Calculated properties

Within r2SCAN meta-GGA, ullmannite-type IrBiSe is found to have a mean atomic volume of 21 Å³/atom. Within r2SCAN meta-GGA, LaIrZn2Al (space group Imm2) is found to have a mean atomic volume of 19 Å³/atom. RbZn4AsP2 (space group P4/mmm) was studied in r2SCAN meta-GGA, where its mean atomic volume equals 21 Å³/atom. Cu$_2$Ni$_3$Ba (space group #191) was studied in r2SCAN meta-GGA, where its mean atomic volume equals 15 Å³/atom. Within r2SCAN meta-GGA, PbAuEr (space group #216) is found to have a mean atomic volume of 26 Å³/atom. Experiment gives PbAuEr (F-43m) a volume of 25.00 Å³/atom (diffraction). Ca5Y (space group P4/mmm) was studied in r2SCAN meta-GGA, where its mean atomic volume equals 41 Å³/atom. Fe3Co7 (space group C2/m) was studied in r2SCAN meta-GGA, where its mean atomic volume equals 11 Å³/atom. Within r²SCAN+rVV10, Rb2LiPSe4 (space group Fddd, No. 70) is found to have a mean atomic volume of 31 Å³/atom.